Simulation summary

According to LAK, NaZnP in P4/nmm has a cell volume per atom of 18.8 Å3/atom. At the PBE level, Li2YCuAs2 in P3m1 shows a cell volume per atom of 16.9 Å3/atom. According to r2SCAN+rVV10, BrCl₇P₂ in P2₁, #4 has a cell volume per atom of 27.9 Å3/atom. At the r2SCAN+rVV10 level, NaCl-type HgTe shows a cell volume per atom of 27.6 Å3/atom. Experiment gives HgTe (F-43m) a volume of 33.50 Å³/atom (diffraction). According to r2SCAN+U, monoclinic Fe₂Na₃O₁₂P₃ in C2/c, #15 has a cell volume per atom of 11.9 Å3/atom. Experimentally, it has a volume of 11.75 Å³/atom (diffraction). According to PBE, ClCrSe in Pnma, #62 has a cell volume per atom of 21.9 Å3/atom. According to r2SCAN+D4, BiISe in Pnma, #62 has a cell volume per atom of 33.7 Å3/atom. Experiment gives BiISe (Pnma) a volume of 32.34 Å³/atom (293 K, diffraction). At the r2SCAN+D4 level, tetragonal AgI in P4/nmm shows a cell volume per atom of 31.8 Å3/atom. Experimentally, AgI (P6mm) has a volume of 34.45 Å³/atom (diffraction). At the r2SCAN+rVV10 level, LiH5TeO6 in P1 shows a cell volume per atom of 8.7 Å3/atom. At the r2SCAN level, the cesium tantalum fluoride CsTaF₆ in R3̄, #148 shows a cell volume per atom of 18.1 Å3/atom. At the r2SCAN level, the tungsten iron cobalt boride W₄FeCoB₄ in P4/mnc, #128 shows a cell volume per atom of 10.4 Å3/atom. At the r2SCAN+rVV10 level, vacancy-ordered double perovskite Br₆Cs₂Pd in Fm3̄m, #225 shows a cell volume per atom of 32.7 Å3/atom.